{"formula": "molybdenum diarsenide", "sg": "#12", "case": "starting from the C2 structure", "xc": "LDA", "remark": "doubtful: it includes the strain energy of another functional's geometry", "energy relative to the C2/m structure [meV/atom]": 0.01}
{"formula": "Al2NP", "sg": "#8", "xc": "SCAN", "calculated band gap [eV]": 0.5}
{"formula": "beta-cristobalite SiO2", "sg": "I-42d", "case": "+4.5% biaxial strain in the (110) plane, other dimensions held", "xc": "PBEsol", "calculated band gap [eV]": 5.4, "lab value": "unstrained SiO2 (amorphous, fused silica): band gap 9.0 eV (298 K)"}
{"formula": "zirconium(IV) sulfide", "sg": "#166", "xc": "HISS", "calculated smallest direct gap [eV]": 2.753}
{"formula": "AgZn2InSe4", "sg": "I-42m", "case": "-1.5% biaxial strain in the (001) plane", "xc": "SCAN0", "calculated band gap [eV]": 2.4}
{"formula": "SrMgAl4", "sg": "#191", "case": "with the lattice vectors of SrMgGa4", "xc": "r2SCAN", "mean distance to the nearest neighbour [Å]": 2.806, "mean distance from the Al site to its 10 nearest neighbours [Å]": 2.988}
{"formula": "Rb2Na2SeTe", "sg": "#99", "xc": "r2SCAN", "remark": "doubtful", "hole mass (harmonic mean over directions) [m_e]": 1.165}
{"formula": "Ni2Co3Pd", "sg": "P-6m2", "xc": "LDA (VWN)", "net magnetic moment [μB per atom]": 1.1}
{"formula": "Na2ThP2", "sg": "#164", "xc": "PBEsol", "volume [Å³ per atom]": 24}
{"formula": "KAlS2", "sg": "#122", "xc": "rev-vdW-DF2", "volume [Å³ per atom]": 25}
{"formula": "Cd3Hg2STe4", "sg": "#160", "xc": "LDA", "calculated band gap [eV]": 0.0}
{"formula": "TaMo2N", "sg": "#65", "xc": "r2SCAN", "lowest optical phonon at the zone centre (negative if imaginary) [cm⁻¹]": 98.19}
{"formula": "BClBrI", "sg": "#11", "xc": "HSE06+D3", "shortest distance from B to its first shell of neighbours [Å]": 1.728, "longest distance from B to its first shell of neighbours [Å]": 2.113}
{"formula": "strontium peroxide", "sg": "#71", "case": "uniaxial strain ∥ [100]: -2%", "xc": "r2SCAN", "energy relative to the unstrained cell [meV/atom]": 1.625, "uniaxial stress, positive in tension [GPa]": -1.644}
{"formula": "Rb3ClBr2", "sg": "#164", "xc": "DD-r2SCANH", "calculated smallest direct gap [eV]": 7.527}
{"formula": "RhPb2", "sg": "I4/mcm", "xc": "HISS", "volume [Å³ per atom]": 22, "lab value": "volume 21.64 Å³/atom (diffraction)"}
{"formula": "Cd4MgS3Te2", "sg": "#160", "xc": "TASK", "hole mass (harmonic mean over directions) [m_e]": 0.385}
{"formula": "Cd2GaAl2", "sg": "#10", "xc": "PBEsol", "lowest optical phonon at the zone centre (negative if imaginary) [cm⁻¹]": -28.85}
{"formula": "InAl4Sb4As", "sg": "#8", "xc": "HSE06", "lowest optical phonon at the zone centre (negative if imaginary) [cm⁻¹]": 47.28}
{"formula": "HgAsAlSeTe3", "sg": "P1", "xc": "r2SCAN", "volume [Å³ per atom]": 32}
{"formula": "In2Bi2Se5", "sg": "P-3m1", "xc": "BEEF-vdW", "formation energy [eV per atom]": -0.4}
{"formula": "Ga6AlAsSb6", "sg": "#44", "case": "uniaxial strain ∥ [100]: +1%", "xc": "PBEsol", "calculated band gap [eV]": 0.2}
{"formula": "MgSnF6", "sg": "Fm-3m", "xc": "LDA", "remark": "without LO-TO splitting", "highest zone-center phonon frequency [cm⁻¹]": 668}
{"formula": "HfAu4", "sg": "#87", "case": "uniaxial strain ∥ [001]: -0.5%", "xc": "r2SCAN", "lowest optical phonon at the zone centre (negative if imaginary) [cm⁻¹]": 71.28}